When ordered Bi2S0.5Se2.5 [C2/m, #12] is calculated with PBE+D3(BJ), the average interlayer spacing is 9.431 Å.
When the (1 0 0) surface of ZrCuInBi [P4/nmm, #129] (4.2 Å thick film) is calculated with PW91, the electron work function is 4.41 eV.
When MgSiO3 (R-3) is measured, the volume is 8.75 Å³/atom (diffraction). When ilmenite-type magnesium metasilicate is calculated with LDA, the cell volume per atom is 8.6 Å^3/atom.
Measurements on ZrN (Fm-3m) find a work function of 3.9 eV. We ran PBE on the (0 0 1) surface of cubic zirconium(III) nitride (20.5 Å thick film) and found that its electron work function is 2.23 eV.
When PdInSn2 [P-3m1, #164] is calculated with PBEsol, the unit-cell edge length a is 4.485 Å, the c is 5.434 Å, the mass density is 8.047 g/cc, the mean nearest-neighbour (NN) spacing is 2.750 Å and the shortest interatomic distance is 2.717 Å.
When ordered Sc0.5In0.5N [R-3m, #166] is calculated with LDA (remark: doubtful: it includes the strain energy of another functional's geometry), the ΔHf is -1.34 eV atom⁻¹.
We ran PBEsol+D3 on CdZn2O3 [P3m1, #156] (remark: doubtful: the gap is so narrow that the bands may be crossed or inverted) and found that its calculated min. direct gap is 0.077 eV.
When Pd substituting for Ni (next to 1 Ge, 6 Ni and 6 Si) in Ni4GeSi3 [R3] (6.25% Pd) is calculated with PBEsol, the unit-cell edge length a is 6.387 Å, the c is 7.969 Å, the average distance from the dopant site to its 13 nearest neighbors is 2.661 Å and the volumetric strain based on volume per atom is 1.643 %.